Calculations on Bi$_{24}$O$_{39}$B$_2$ [#146] with r2SCAN yield a V/N of 16 Å³ per atom.
With r²SCAN+U+rVV10, we obtain for AlV2F12 [P21] a V/N of 12 Å³ per atom.
Calculations on ZnMg$_2$Te$_3$ [#12] with r²SCAN+rVV10 yield a V/N of 31 Å³ per atom.
Calculations on Be$_2$C [#225] with r²SCAN+rVV10 yield a V/N of 7 Å³ per atom. Experimentally, it has a volume of 6.77 Å³/atom (diffraction).
Calculations on Sn$_4$SF$_6$ [#146] with r²SCAN+rVV10 yield a V/N of 19 Å³ per atom.
Calculations on Al$_7$ZnRu$_5$ [#65] with r2SCAN yield a V/N of 14 Å³ per atom.
With r2SCAN, we obtain for AuTa$_2$Hf [#129] a V/N of 19 Å³ per atom.
Calculations on Nb$_2$Sc$_3$N$_4$S$_2$ [#166] with r2SCAN yield a V/N of 13 Å³ per atom.
Calculations on Mn13Si3 [P4mm] with r2SCAN yield a V/N of 13 Å³ per atom.
Calculations on CuNi$_7$GeSi$_3$ [#6] with r2SCAN yield a V/N of 11 Å³ per atom.
With r2SCAN, we obtain for Hf$_2$CaN$_3$ [#71] a V/N of 12 Å³ per atom.
With r2SCAN, we obtain for Al$_4$Zr$_5$ [#193] a V/N of 20 Å³ per atom.
Calculations on V$_6$CN [#2] with r2SCAN yield a V/N of 11 Å³ per atom.
Calculations on FeLiO$_2$ [#12] with HSE06 yield a V/N of 9 Å³ per atom.
With r2SCAN, we obtain for ScPt [P63/mmc] a V/N of 20 Å³ per atom. Measurements on ScPt (Pm-3m) find a volume of 17.48 Å³/atom (diffraction).
Calculations on Zr$_4$LuLa$_2$S$_{10}$ [#63] with r2SCAN yield a V/N of 21 Å³ per atom.